Simulation summary

Ba3Se2Te in P-3m1
functional: PBEsol
total (electronic + ionic) dielectric constant: 13.6

YHfRuIr in I4/mmm
functional: OFR2
calculated Eg: 0.00 eV

Hf4Te3Se in C2
functional: PBEsol
formation energy from the elements: -0.82 eV/atom

TaW2S4 in C2/m
functional: HSE06
formation energy from the elements: -0.64 eV/atom

Rb4AlGa3Si2Ge2 in Imm2
functional: GW (G0W0@r2SCAN)
calculated Eg: 0.24 eV

Mg2Hg2SeTe3 in P-4m2
functional: AM05
calculated Eg: 0.49 eV

In7Sn2 in P-31m, -0.8% biaxial strain in the (11-20) plane
functional: HSE06
strain-induced change in total energy: 0.644 meV atom⁻¹
mean in-plane stress σ∥ (positive = tensile): -0.574 GPa

InGa2 in R-3m
functional: r²SCAN
remark: doubtful: two programs disagree under PBEsol
average nearest-neighbour interatomic distance: 2.730 Å

Ba3Zn3SbAs2H3 in R3
functional: PBEsol
elastic-constant Debye temperature TD: 295.8 K

GeSiC in P3m1, pressure: 9 GPa
functional: r²SCAN
volume per atom: 13.2 Å3/atom

Cs2TlCl3 in Immm, (001) biaxial strain, ε = +0.75%
functional: PET-OMAD-S+D3(BJ) (machine-learned potential)
lowest Γ-point phonon frequency excluding acoustic modes (imaginary reported as negative): -50.16 cm⁻¹

CsKRb2Mg4As4 in I4mm
functional: AM05
calculated Eg: 1.11 eV

ZnHgSTe in Pmm2
functional: r²SCAN
remark: without LO-TO splitting
top zone-centre optical mode: 268 cm⁻¹

RbCdIrI4Cl2 in C2
functional: r²SCAN
volume per atom: 37.6 Å3/atom

Ag3Ga in Pm-3m
functional: HSE12
remark: without LO-TO splitting
top zone-centre optical mode: 156 cm⁻¹

ScInN2 in P4/nmm
functional: r²SCAN
me*: 0.35 m_e

RbAg3Te2 in P-3m1
functional: optPBE-vdW
remark: doubtful: it relaxed to a cell whose proportions differ from the given one's by over 8%
lowest Γ-point phonon frequency excluding acoustic modes (imaginary reported as negative): 31.82 cm⁻¹

TiRuRhIn in F-43m
functional: LDA
electronic density of states near the Fermi level (within about 0.2 eV): 0.148 states/eV per atom

Heusler LuPd2Sn, fixed ScPd2Sn cell
functional: r²SCAN
average nearest-neighbour interatomic distance: 2.832 Å
avg. NN distance at the Lu site (8 neighbors): 2.832 Å

orthorhombic ZnSiN2
functional: PBEsol
lowest Γ-point phonon frequency excluding acoustic modes (imaginary reported as negative): 141.2 cm⁻¹
mean electronic dielectric constant ε∞: 5.200
directionally averaged long-wavelength refractive index: 2.280
experimental value: ZnSiN2 (Pna21): refractive index = 2.18 (film, at 676.4 nm, in the basal plane, TM guided mode, assumed to be n_y)

BaSrAsI in R3m, +1.6% biaxial strain in the (11-20) plane, other dimensions held
functional: HSE06
remark: without LO-TO splitting
top zone-centre optical mode: 143 cm⁻¹

La2PtNiN in P4/mmm
functional: PBEsol
lowest Γ-point phonon frequency excluding acoustic modes (imaginary reported as negative): 24.72 cm⁻¹

Ni3InSn2 in P6/mmm
functional: PET-OMat-S (machine-learned potential)
incompressibility: 113 GPa

AlLaZnIn2 in I4mm
functional: PBEsol
formation energy from the elements: -0.39 eV/atom

HfZrN2 in P4/mmm
functional: PBEsol
formation energy from the elements: -1.90 eV/atom

CdZn3S4 in P-4m2, fixed CdZn3Se4 cell
functional: HSE06
calculated Eg: 2.34 eV
experimental value: Cd0.25Zn0.75S (alloy, P63mc): band gap = 3.2 eV (film, optical absorption)

InBNP in Pmc21
functional: MACE-MPA-0 (machine-learned potential)
volume per atom: 14.5 Å3/atom

Hf3S5Te in R3
functional: r2SCANh
calculated Eg: 1.57 eV

BaSrCaAs2 in Cmc21
functional: HSE06
calculated lowest direct band-gap energy E_dir: 1.893 eV

CaMn3O6 in R3
functional: r²SCAN
remark: without LO-TO splitting
top zone-centre optical mode: 670 cm⁻¹

Fe2CoIr6 in P-31m
functional: HSE06
electronic density of states near the Fermi level (within about 0.2 eV): 0.520 states/eV per atom
spin polarization ratio near the Fermi energy: -1.36 %
largest local spin magnetic moment μ_spin: 3.550 μ_B

Rb2ZnSe2 in Ibam
functional: MACE-MPA-0+D3(BJ) (machine-learned potential)
formation energy from the elements: -1.06 eV/atom